1. GaLaSi in I4_1md: DFT-PBEsol electronic DOS in a window of about ±0.2 eV centered on the Fermi energy 0.275 states/eV per atom
2. alpha-oxygen (O), at 1.5 GPa: r2SCAN+D3(BJ) cell volume per atom 14.1 Å3/atom
3. CdGa2SiO6 in R3: HSE06+BSE refractive index at 589 nm including excitonic effects 1.990
4. wakefieldite (O4VY), -3% isotropic strain within the (001) plane: TM computed band-gap energy 2.97 eV; vs measured: unstrained O4VY (I41/amd): optical gap 4.0 eV (approximate absorption edge)
5. wurtzite ZnTe in P63mc, +1.5% biaxial strain in the (10-10) plane: DFT (r2SCAN) (remark: without LO-TO splitting) highest phonon wavenumber at q = 0 (without LO–TO splitting) 174 1/cm; vs measured: unstrained ZnTe (zinc blende, F-43m): highest zone-centre phonon 177 cm⁻¹ (single crystal, 300 K, off-resonance Raman)
6. IrRu3 in Pmmm: DFT (r2SCAN) ΔHf 0.03 eV/atom
7. Ba3S2Te in P-3m1, keeping the Pb3S2Te lattice: hybrid DFT (HSE06) computed minimum direct band gap 1.921 eV
8. Al2GaNP2 in P3m1: TASK computed band-gap energy 1.44 eV
9. Ba4CoCuAg2N2 in I4/mmm: vdW-DF-cx (remark: doubtful: it includes the strain energy of another functional's geometry) ΔHf -0.45 eV/atom
10. Ni3Si in Pm-3m: DFT-PBEsol ΔHf -0.53 eV/atom; vs measured: formation enthalpy -148.5 kJ/mol (L12)
11. Al2BPAs2 in P3m1, -0.5% biaxial strain in the (0001) plane: MACE-MPA-0 (machine-learned potential) energy difference ΔE with respect to the unstrained lattice 0.393 meV atom⁻¹, average in-plane normal stress (+ tensile, − compressive) -0.644 GPa
12. Au3Sr in R-3m: BEEF-vdW computed band-gap energy 0.00 eV
13. W in Pm-3n: hybrid DFT (HSE06) computed band-gap energy 0.00 eV; vs measured: band gap 0 eV (β, a metal, no gap)
14. Heusler Co2FeSn: DFT-PBEsol elastic constant C12 162.0 GPa, elastic constant C44 87.13 GPa, highest spin magnetic moment among all atomic sites 2.907 Bohr magnetons, Voigt-Reuss-Hill Poisson ratio ν_VRH 0.363, polycrystalline longitudinal sound velocity 5.162 km s⁻¹, transverse wave speed cT in a polycrystalline solid 2.393 km s⁻¹
15. P2PtY in I-4m2: SevenNet-0 (machine-learned potential) cell volume per atom 19.0 Å3/atom
16. ScHfIrPd in F-43m: DFT (r2SCAN) electronic DOS in a window of about ±0.2 eV centered on the Fermi energy 0.597 states/eV per atom, Fermi-surface average of vF 4.886 10⁵ m/s, direction-averaged Drude plasma frequency 4.988 eV, ⟨ρλ⟩ (orientational average) 11.31 10⁻¹⁶ Ω m²
17. PdNiCuAl in I-4m2: DFT (LDA) electronic DOS in a window of about ±0.2 eV centered on the Fermi energy 0.270 states/eV per atom, Fermi-surface average of vF 8.404 10⁵ m/s
18. AuCoP in P4/nmm: N12 (remark: doubtful: it relaxed to a cell whose proportions differ from the given one's by over 8%) electronic DOS in a window of about ±0.2 eV centered on the Fermi energy 0.939 states/eV per atom, elastic constant C11 74.16 GPa, elastic constant C12 300.9 GPa, elastic constant C13 172.2 GPa, elastic constant C33 280.8 GPa, elastic constant C44 -40.13 GPa
19. Sc2NiZn in Amm2: hybrid DFT (HSE06) cell volume per atom 17.9 Å3/atom
20. GaRhSr in P4/nmm, +1.5% (001) biaxial strain, out-of-plane dimension fixed: PBEsol+DMFT computed band-gap energy 0.00 eV
21. Ag2BaNi3 in P6/mmm: MACE-MPA-0 (machine-learned potential) compression modulus 76 GPa
22. ZrMo2O8 in C2/m: PET-OMat-S+D3(BJ) (machine-learned potential) cell volume per atom 15.4 Å3/atom; vs measured: ZrMo2O8 (C2/c): volume 13.00 Å³/atom (diffraction)
23. BiLa2O2 in I4/mmm: DFT (r2SCAN) unit-cell parameter a 4.078 Å, c 14.22 Å, volumetric mass density 7.287 g/cc, mean nearest-neighbor separation 2.641 Å, average distance d_avg from Bi to the 20 nearest atoms 3.940 Å; vs measured: a = 4.084 Å (powder)
24. 2H-CuAlO2 in P63/mmc: DFT (r2SCAN) softest optical mode frequency at q = 0 (negative if unstable) 76.89 1/cm, average κL at 300 K 64.88 W/m·K, lattice thermal conductivity perpendicular to the c axis at 300 K 57.02 W/m·K, c-axis κ_lat at 300 K 80.60 W/m·K, average κL at 300 K (isotopically pure) 65.90 W/m·K; vs measured: CuAlO2 (delafossite, R-3m): thermal conductivity 3.5 W/(m K) (298 K), thermal conductivity 3.5 W/(m K) (298 K, bulk material)